Simulation summary

Calculations on BiLi2Rb4Sb (Amm2, no. 38) with HSE yield an atomic volume of 40.6 Å³ per atom.
Calculations on Cd2HgTe4Zn (P-4m2, no. 115) with AM05 yield an atomic volume of 33.5 Å³ per atom.
Calculations on rubidium hexafluorobromate (RbBrF6) (R-3m, no. 166) (+3% biaxial strain parallel to (10-10)) with HSE yield an atomic volume of 18.3 Å³ per atom.
Calculations on KRb3Br2Cl2F4 (Amm2) with SevenNet-l3i5 (machine-learned potential) yield an atomic volume of 27.5 Å³ per atom.
Calculations on AuBrCs2I2Rb2 (Cmmm, no. 65) with GGA-PBEsol yield an atomic volume of 48.1 Å³ per atom.
Calculations on KLiMgS2 (I-4m2, no. 119) with r²SCAN yield an atomic volume of 22.1 Å³ per atom.
With GGA-PBEsol, we obtain for GePSr (P4/nmm, no. 129) an atomic volume of 25.2 Å³ per atom.
Calculations on niobium diphosphide (NbP2) (C2/m, no. 12) (+1% biaxial strain parallel to (001)) with HSE yield an atomic volume of 16.0 Å³ per atom.
Calculations on AgCaInY (F-43m, no. 216) with r2SCAN+rVV10 yield an atomic volume of 25.4 Å³ per atom.
Calculations on seifertite (SiO2) (Pbcn) with r²SCAN yield an atomic volume of 7.7 Å³ per atom. Experimentally, SiO2 (P3121) has a volume of 12.58 Å³/atom (diffraction).
With PET-OMat-S (machine-learned potential), we obtain for C54 titanium disilicide (under uniaxial strain of -1.2% in the [001] direction) an atomic volume of 14.0 Å³ per atom. As measured, unstrained TiSi2 (Fddd) has a volume of 14.14 Å³/atom (diffraction).
Calculations on Bi2SeTe2 (C2/m, no. 12) with PBEsol+D3(BJ) yield an atomic volume of 30.1 Å³ per atom.
Calculations on BaCu4As2 (Cmmm) (+1.2% biaxial strain in the (100) plane) with GGA-PBEsol yield an atomic volume of 18.0 Å³ per atom. Experimentally, unstrained BaCu4As2 (R-3m) has a volume of 18.09 Å³/atom (diffraction).
Calculations on TaMoW6 (P4/mmm) with r²SCAN yield an atomic volume of 16.1 Å³ per atom.
Calculations on In2SSe2 (I41md, no. 109) with GGA-PBEsol yield an atomic volume of 33.2 Å³ per atom.
With SevenNet-l3i5 (machine-learned potential), we obtain for Ag2La2ON3 (Pm) an atomic volume of 15.5 Å³ per atom.
With GGA-PBEsol, we obtain for Al2BP3 (P3m1, no. 156) (under uniaxial strain of +1% in the [0001] direction) an atomic volume of 17.6 Å³ per atom.
Calculations on HfAg2In (P2/m) with vdW-DF yield an atomic volume of 21.4 Å³ per atom.
With GGA-PBEsol, we obtain for ordered Mg0.25Hg0.75Te (P-43m, no. 215) an atomic volume of 34.4 Å³ per atom.
With EAM (force field), we obtain for Fe2WZr (P4/mmm, no. 123) an atomic volume of 14.4 Å³ per atom.
With r²SCAN, we obtain for cobalt disilicide (CoSi2) (I4/mcm, no. 140) an atomic volume of 11.8 Å³ per atom. In experiments on CoSi2 (Fm-3m), the volume is 12.87 Å³/atom (diffraction).
Calculations on NaAgLiSb (P63mc) with HSE yield an atomic volume of 22.1 Å³ per atom.
Calculations on ε1-copper germanide (under uniaxial strain of -0.5% in the [001] direction) with r²SCAN yield an atomic volume of 12.4 Å³ per atom.
Calculations on ordered Ba0.5Sr0.5F2 (P4/nmm, no. 129) ((2,2) superlattice) with PET-MAD-S 1.6 (machine-learned potential) yield an atomic volume of 17.9 Å³ per atom.
With r²SCAN, we obtain for BaCu2Mg2 (Fmmm, no. 69) an atomic volume of 23.6 Å³ per atom.
With MS2, we obtain for C6Cs2N6OsZn (Fm-3m, no. 225) an atomic volume of 18.7 Å³ per atom.
With SOGGA11, we obtain for HfSSc (P4/nmm, no. 129) an atomic volume of 20.5 Å³ per atom.
With HSE, we obtain for La3Sb2Te (P-3m1, no. 164) an atomic volume of 34.5 Å³ per atom.
With MS-B86bl, we obtain for Y6AlGaN2 (Fm-3m) an atomic volume of 21.7 Å³ per atom.
With HSE12s, we obtain for V3Zn (Cmmm) an atomic volume of 13.3 Å³ per atom.
Calculations on Cl4KRb2Tl (P2/m, no. 10) with LDA yield an atomic volume of 30.5 Å³ per atom.
With r²SCAN, we obtain for Ca2S4Th (Cmmm, no. 65) (under uniaxial strain of -4.5% in the [001] direction) an atomic volume of 26.9 Å³ per atom.